First-principles data

Task: estimate the DFT-r2SCAN result for Mg7Al22O40 [Cm, #8].
Answer: calculated density 3.60 g cm⁻³, ΔE vs. competing phases 32 meV/atom and E_coh 6.20 eV/atom

Task: estimate the DFT-r2SCAN result for the (310) surface plane of Sc2Au2Sn [P4/mbm, #127].
Answer: electron work function 4.13 eV

Task: estimate the DFT-r2SCAN result for SrGd2O4 [Pnma, #62].
Answer: bulk modulus 107 GPa

Task: estimate the DFT-r2SCAN result for Ba2Ir3O8 [P-1, #2].
Answer: calculated density 8.24 g cm⁻³ and E_coh 5.27 eV/atom

Task: estimate the r2SCAN+rVV10 result for Ca2Mg2As2O [I4/mmm, #139].
Answer: bulk modulus 73 GPa

Q: What does DFT-r2SCAN give for Hf6Co8Be15 [Fm-3m, #225] (remark: the magnetic order is undecided)?
A: The maximum local moment m_max is 0.74 Bohr magnetons, the saturation magnetization is 0.00 T, the absolute spin polarisation at the Fermi level is 0.00 % and the magnetic energy difference ΔE = E_other − E_FM (lowest-energy other order) is -3 meV per magnetic atom.

Q: What does DFT-r2SCAN give for the (112) surface of MoMnP [Pnma]?
A: The surface energy γ is 1.58 J m-2.

Q: What does the RPA on a second structure type (on r2SCAN's orbitals) give for antifluorite potassium oxide?
A: The relative energy ΔE of the rutile-type structure (RPA) is 72 meV/atom and the abs(ΔE_RPA) relative to the rutile phase is 72 meV/atom.

Q: What does DFT-r2SCAN give for ScFeCo2 [R-3m, #166]?
A: The atomic volume is 13.6 Å³/atom.

Q: What does DFT-HSE06 give for MgCr2S4 [Fd-3m]?
A: The net spin moment is 0.86 μ_B/atom.

Experiment gives CdSe (P63mc) a band gap of 1.74 eV (300 K) and a density of 5.74 g/cm³ (300 K).
Task: estimate the HSE06+D3 result for cadmoselite (cadmium selenide).
Answer: calculated minimum vertical gap between the valence and conduction bands 1.64 eV and calculated density 5.73 g cm⁻³

Q: What does r2SCAN+rVV10 give for CaSb2Te4 [P-1]?
A: The shear modulus is 17 GPa and the modulus of elasticity is 43 GPa.

Task: estimate the DFT-r2SCAN result for the (10-11) surface plane of LiBaP [P63/mmc, #194].
Answer: IP 2.58 eV

When NbTe4 (P4/mcc) is measured, the volume is 27.67 Å³/atom (diffraction).
Task: estimate the r2SCAN+rVV10 result for NbTe4 (niobium tetratelluride) [P4/mcc, #124].
Answer: atomic volume 29.4 Å³/atom

Q: What does DFT-r2SCAN give for MgGa2SnN4 [I-42m]?
A: The calculated density is 5.58 g cm⁻³, the ΔE vs. competing phases is 43 meV/atom and the E_coh is 4.24 eV/atom.

Q: What does r2SCAN+U+rVV10 give for 2H delafossite copper aluminum oxide?
A: The net spin moment is 0.00 μ_B/atom.

Task: estimate the DFT-r2SCAN result for Sr2MgTeO6 [C2/m].
Answer: atomic volume 12.4 Å³/atom

Measurements on CaCd2P2 (P-3m1) find a band gap of 1.58 eV (powder, photoluminescence).
Q: What does DFT-HSE06 give for CaCd2P2 [P-3m1, #164]?
A: The calculated minimum vertical gap between the valence and conduction bands is 1.65 eV.

Q: What does DFT-r2SCAN give for the (111) surface plane of chalcopyrite BeSnAs2 (remark: may be polar)?
A: The surface energy γ is 0.93 J m-2.

Q: What does the RPA on formation and cohesion (on r2SCAN's orbitals) give for Na4Li5(BO3)3 [C2/c, #15]?
A: The RPA cohesive energy is 4.75 eV/atom and the random-phase-approximation (RPA) formation energy is -2.369 eV/atom.

Q: What does DFT-r2SCAN give for BaMgH4 [Cmcm, #63]?
A: The ΔE_f is -0.50 eV/atom.

Q: What does DFT-r2SCAN give for DyCu4Al8 [I4/mmm, #139]?
A: The shear modulus is 74 GPa and the modulus of elasticity is 184 GPa.

Q: What does r2SCAN+U give for GdVO3 [Pnma]?
A: The ΔE_f is -3.23 eV/atom.

Task: estimate the DFT-r2SCAN result for AgMgGaSe3 [Cc, #9].
Answer: net spin moment 0.00 μ_B/atom

Q: What does DFT-r2SCAN give for the (112) surface plane of Ba2CuOsO6 [I4/mmm, #139]?
A: The electron work function is 4.50 eV.

In experiments on W2C (hexagonal), the formation enthalpy is -26.4 kJ/mol (298 K).
Q: What does DFT-PBEsol give for orthorhombic ditungsten carbide?
A: The ΔE_f is -0.09 eV/atom.

Q: What does r2SCAN+DMFT at 600 K, paramagnetic give for NaPr2RuO6 [P21/c, #14] (double counting: following, kelvin: 600) (remark: 4f levels left out; 4f moments left out)?
A: The DMFT spectral gap in the paramagnetic state is 1.2 eV, the largest dynamically screened local magnetic moment along a single axis in the paramagnetic phase (DMFT) is 2.34 Bohr magnetons and the largest equal-time local moment along one axis in DMFT is 2.66 Bohr magnetons.

Task: estimate the DFT-r2SCAN result for NdP5 [P21/m, #11].
Answer: ΔE_f -0.66 eV/atom

Q: What does DFT-r2SCAN give for the (01-15) surface plane of InGaAsP [R3m, #160] (remark: may be polar)?
A: The surface energy γ is 0.94 J m-2.

Q: What does DFT-r2SCAN give for SrSi7P10 [P1, #1]?
A: The calculated density is 2.69 g cm⁻³, the ΔE vs. competing phases is -5 meV/atom and the E_coh is 4.14 eV/atom.

When InAsTe (cubic) is measured, the density is 6.1 g/cm³ (calculated from lattice parameter, X-ray diffraction).
Task: estimate the r2SCAN+rVV10 result for InAsTe [Pnma].
Answer: calculated density 5.81 g cm⁻³, ΔE vs. competing phases 69 meV/atom and E_coh 2.98 eV/atom

Task: estimate the r2SCAN+rVV10 result for the (110) surface of cubic Na3PSe4 [I-43m].
Answer: IP 4.29 eV